Simulation summary

[SG4] Ca₂RhLiN (P4/mmm), cell parameters taken from Ca₂RhAgN: computed band gap = 0.0 eV
[r²SCAN] Cs₂AuAlH₆ (Cm) (remark: without LO-TO splitting): highest zone-center phonon = 2085 cm⁻¹
[r²SCAN] In₄AlN₅ (R3m), uniaxial strain ∥ [11̄00]: -1.5%: energy relative to the unstrained cell = 1.690 meV/atom, uniaxial stress, positive in tension = -2.444 GPa
[r²SCAN+D3(BJ)-ATM] InAlBAs₃ (Pmn2₁): computed band gap = 0.7 eV
[HISS+SOC] LaRhP (I4₁md), uniaxial strain ∥ [110]: -2.4%: density of states within about 0.2 eV of the Fermi level = 0.354 states/eV per atom, energy relative to the unstrained cell = 4.990 meV/atom, uniaxial stress, positive in tension = -3.314 GPa
[WC] PdPtS₂ (I4₁22): highest zone-centre vibration of the computed cell = 448.6 cm⁻¹
[HSE06] Lu₄O (Pm3̄m) (remark: without LO-TO splitting): highest zone-center phonon = 219 cm⁻¹
[LDA] Sn₃Si₇ (I4̄m2), at 1.5 GPa: volume = 23 Å³ per atom
[MACE-MPA-0 (machine-learned potential)] TaAlB4 (P6/mmm): bulk modulus = 263 GPa
[PBEsol] SrCu2O4 (I41/a) (remark: without LO-TO splitting): highest zone-center phonon = 674 cm⁻¹
[PBEsol] In7AlP8 (R3m) (remark: doubtful): static dielectric constant = 14
[HSE06+D3(BJ)] stibnite (Sb₂S₃): computed band gap = 1.7 eV; vs lab value: band gap = 1.7 eV (antimonite)
[HSE06] NaScTe₂ (P3̄m1): computed band gap = 1.5 eV; vs lab value: NaScTe2 (R-3m): band gap = 1.2 eV (powder, optical absorption)
[PBEsol] rock-salt TiN (Fm-3m), +1% biaxial strain in the (001) plane: resistivity from phonons at 300 K (in the basal plane) = 16.45 μΩ cm, resistivity from phonons at 300 K (along c) = 13.88 μΩ cm, electron-phonon coupling constant λ = 0.709, electrons' mean free path at 300 K = 4.009 nm; vs lab value: unstrained TiN (Fm-3m): resistivity = 25 μΩ cm (bulk); unstrained TiN (rock-salt, Fm-3m): resistivity = 25 μΩ cm
[GFN1-xTB (tight binding)] Sn2Ge7Si3 (P3m1), +3% shear strain between [1-100] and [11-20] (remark: without LO-TO splitting): highest zone-center phonon = 426 cm⁻¹
[PET-MAD-S 1.6+D3(BJ) (machine-learned potential)] Na₂AgCuTe₂ (P6̄m2) (remark: without LO-TO splitting): highest zone-center phonon = 188 cm⁻¹